First-principles data

compound, space group, system, functional, remark, result, expt.
tetragonal SnMg2S4, I-42m, (100) plane strained biaxially by +1.2%, DFT-LDA, -, total energy per atom referenced to zero strain 0.720 meV/atom; ⟨σ_∥⟩ (tension positive) 0.390 GPa, -
tetragonal PbHgSe, P4/nmm, -, MGGAC, -, optical constant n at 193 nm 0.780; Im(ñ) at 193 nm 1.720, -
tetragonal Al4NiFeRu2, P4mm, -, HSEsol, "doubtful: the k-mesh, or the interpolation on it, may be too coarse", electronic DOS in a window of about ±0.2 eV centered on the Fermi energy 0.211 states/eV per atom; DOS spin polarization near E_F 4.97 %, -
monoclinic Ge7Se6Te, C2/m, -, r2SCAN meta-GGA, -, minimum distance from Se to its nearest neighbors 2.734 Å; d_max from Se to its first coordination shell 2.937 Å, -
AuGa2Sb3As6, P3m1, -, rev-vdW-DF2, -, volume 28.4 Å^3/atom, -
PtCo4Ni3, Pmm2, +1% biaxial strain in the (010) plane, PET-OMat-S (machine-learned potential), -, total energy per atom referenced to zero strain 1.790 meV/atom; ⟨σ_∥⟩ (tension positive) 2.434 GPa, -
trigonal ordered Bi2Se0.5S0.5, P-3m1, -, r2SCAN meta-GGA, doubtful: it includes the strain energy of another functional's geometry, E_form -0.16 eV atom⁻¹, -
triclinic C22H12O4, P-1, -, HSE06+D3(BJ), doubtful: it includes the strain energy of another functional's geometry, E_form -0.10 eV atom⁻¹, -
trigonal Cd5MgS5Se, P3m1, -, r2SCAN meta-GGA, -, E_form -0.92 eV atom⁻¹, -
RuAl2, I4/mmm, +1.5% biaxial strain in the (100) plane, r2SCAN meta-GGA, -, total energy per atom referenced to zero strain 6.505 meV/atom; ⟨σ_∥⟩ (tension positive) 5.074 GPa, -
orthorhombic ZnMg5, Amm2, -, r2SCAN meta-GGA, -, d_max from Mg to its first coordination shell 3.286 Å, -
RhIn2, Pnma, -, HSE06 hybrid DFT, -, volume 19.6 Å^3/atom, -
orthorhombic AlIn6PSb6, Imm2, -, HISS, -, calculated VBM–CBM gap 0.56 eV, -
Ti3PbO, Cmcm, -, SevenNet-0 (machine-learned potential), doubtful: it relaxed to a cell whose proportions differ from the given one's by over 8%, bulk modulus 128 GPa, -
cubic caesium lead fluoride, Pm-3m, -, DFT-LDA, -, calculated direct band gap 2.194 eV, -
rock-salt gallium monotelluride, -, pressurized to 2 GPa, v2-sregTM, -, electronic DOS in a window of about ±0.2 eV centered on the Fermi energy 0.395 states/eV per atom; Fermi-surface average of v_F 11.38 10⁵ m/s, -
monoclinic WRe3Te2S2Se4, Pm, -, rev-vdW-DF2, -, E_form -0.21 eV atom⁻¹, -
cubic SnCoAu2, F-43m, -, HSEsol, -, calculated VBM–CBM gap 0.00 eV, -
trigonal Mo3S3Se2Te, P3m1, -, PBEsol+DMFT, -, largest long-lived d-shell local moment in the paramagnetic state 0.015 Bohr magnetons; largest instantaneous d-shell magnetic moment 1.759 Bohr magnetons, -
cubic Cu3Ta, Fm-3m, -, PET-OMAD-S (machine-learned potential), -, second-order elastic constant C44 91.13 GPa; ν_VRH 0.407, -
calcite-type iron(III) borate, R-3c, uniaxially strained by -1% along [0001], GGA-PBEsol, -, volume 8.7 Å^3/atom, unstrained FeBO3 (R-3c): volume 8.95 Å³/atom (diffraction)
Zr2InN, P63/mmc, +0.5% uniaxial strain along [0001], r2SCAN+SOC, -, volume 17.5 Å^3/atom, -
tetragonal germanium(IV) selenide, I-42d, "under biaxial strain of +2.4% in the (001) plane, other dimensions fixed", GW (G0W0@HSE06), -, calculated VBM–CBM gap 3.44 eV, unstrained GeSe2 (amorphous): optical gap 2.1 eV (298 K)
triclinic CuAsN2, P1, -, r2SCAN meta-GGA, -, electronic DOS in a window of about ±0.4 eV centered on the Fermi energy 0.431 states/eV per atom; energy relative to the I-42d ordering 184.0 meV/atom, -
tetragonal IrRuSc4, I422, pressurized to 4 GPa, PET-OMat-S (machine-learned potential), -, bulk modulus 112 GPa, -
inverse Heusler CoMn2Si, -, -, r2SCAN meta-GGA, doubtful, second-order elastic constant C12 104.2 GPa; second-order elastic constant C44 137.4 GPa; maximum site-projected spin moment 3.166 Bohr magnetons; ν_VRH 0.214; longitudinal wave speed c_L in a polycrystal 6.639 km s⁻¹; transverse elastic wave velocity in the polycrystal 4.005 km s⁻¹, -
hexagonal Mg2NbZr3C2, P-6m2, -, OFR2, -, calculated VBM–CBM gap 0.00 eV, -
cubic Al4CoCdO8, F-43m, -, PET-OMat-S (machine-learned potential), -, bulk modulus 178 GPa, -
Pb5STe2Se2, Imm2, +1% uniaxial strain along [010], PET-OMAD-S (machine-learned potential), -, total energy per atom referenced to zero strain 1.052 meV/atom; longitudinal stress in uniaxial tension (+) or compression (−) 1.105 GPa, -
Heusler Co2FeGe, Fm-3m, (110) plane strained biaxially by -1%, SevenNet-l3i5 (machine-learned potential), -, total energy per atom referenced to zero strain 1.596 meV/atom; ⟨σ_∥⟩ (tension positive) -2.166 GPa, -
KAlTe2, P42/m, -, r2SCAN meta-GGA, -, transverse elastic wave velocity in the polycrystal 0.893 km s⁻¹; θ_D from the mean sound velocity 81.93 K, -
Mg4La4BiAs3O2, Amm2, -, HSE06 hybrid DFT, -, electronic DOS in a window of about ±0.4 eV centered on the Fermi energy 0.367 states/eV per atom, -